Simulation summary

formula	symmetry	system	method	volume per atom [A^3/atom]	experimental value
Mg₄SSe₂Te	Pmm2	at 2 GPa	DFT-PBEsol	25.7	-
CrMo₂NbN₄	P3m1	P3m1 chemical order, 14% hetero-pairs	DFT-PBEsol	9.5	-
MgZn3Se3Te	Imm2	-	DFT-HSE06	25.4	-
Al7P4Sb3	R3m	-	DFT-PBEsol	24.0	-
Ga₅Mn₂	P4/mbm	at 12 GPa	DFT-PBEsol	13.2	Ga5Mn2 (P4/mbm) at ambient pressure: volume = 15.19 Å³/atom (293 K, diffraction)
Hg₄PbMg₂Se₇	R3m	at 1 GPa	DFT-HSE06	29.3	-
VAuO₃	R-3	-	LDA+U	11.6	-
Zr₃Se	Cmcm	uniaxially strained by +4.5% along [010]	DFT-PBEsol	20.4	-
GeTiO3	P4mm	at 16 GPa	DFT-HSE06	10.9	-
pyrochlore Sc2Si2O7	Fd-3m	-	PET-OMat-S (machine-learned potential)	9.4	Sc2Si2O7 (C2/m): volume = 11.47 Å³/atom (diffraction)
Zn₄Zr₃Si₂	P-62m	-	OFR2	16.2	-
NiCuBaF₆	C2	-	DFT-PBEsol	15.0	-
WV₂N₃	P3	biaxial ε_∥ = +2%, (0001) plane	DFT-r2SCAN	10.1	-
C₁₆H₁₀HgN₄S₄	C2	-	HSE06+D3	12.9	volume = 12.51 Å³/atom (105 K, diffraction)
C₂N₄O₄S₃	C2/c	biaxial ε_∥ = -3%, (001) plane	r²SCAN+D3(BJ)	14.3	unstrained C2N4O4S3 (C2/c): volume = 15.61 Å³/atom (293 K, diffraction)
PdCoRhV	Pmmm	-	MACE-MPA-0 (machine-learned potential)	13.3	-
Hf₂CuBiN₄	Cmcm	-	PET-OMat-S (machine-learned potential)	13.4	-
Pb₄STe₃	R-3m	biaxial ε_∥ = -3%, (0001) plane	DFT-PBEsol	30.4	-
palladium diselenide	Pnnm	-	rVV10	21.8	PdSe2 (Pbca): volume = 21.20 Å³/atom (diffraction)
Pb₂Sn₂Zn₂Ba₃	Cm	-	DFT-HSE06	33.9	-
TiInTlKCl₆	R3	biaxial ε_∥ = -1%, (11-20) plane	DFT-HSE06	30.7	-
α-Bi2O3	P21/c	-1% uniaxial strain along [100]	DFT-PBEsol	16.2	unstrained Bi2O3 (P21/c): volume = 16.51 Å³/atom (diffraction)
In₃Ru	P4₂/mnm	biaxial ε_∥ = +1.5%, (110) plane	BLYP	25.5	-
AlGa₂NiRh₂Ti₃	Amm2	-	DFT-r2SCAN	14.5	-
Ca₃SiO	Imma	biaxial ε_∥ = -4.5%, (010) plane	MACE-MPA-0 (machine-learned potential)	20.3	unstrained Ca3SiO (Pnma): volume = 20.98 Å³/atom (diffraction)
Ca2Ta2O7	C2/m	-	DFT-PBEsol	16.0	Ca2Ta2O7 (Fd-3m): volume = 12.67 Å³/atom (diffraction)
CrNb₃N₃	Immm	-	r²SCAN+rVV10	11.2	-
A15 IrTi₃	-	uniaxially strained by -1% along [001]	HSEsol	15.1	unstrained IrTi3 (Pm-3n): volume = 15.71 Å³/atom (diffraction)
UIrGa5	P4/mmm	+0.5% uniaxial strain along [100]	DFT-r2SCAN	17.8	unstrained UIrGa5 (P4/mmm): volume = 17.96 Å³/atom (diffraction)
RuTa₃	P4/mmm	biaxial ε_∥ = -0.75%, (001) plane	optPBE-vdW	17.0	-
Pt₉Co₂Mn	P4/mmm	-	HSE03	14.8	-
yttrium platinum borocarbide	I4/mmm	uniaxially strained by -2% along [001]	DFT-PBEsol	12.5	-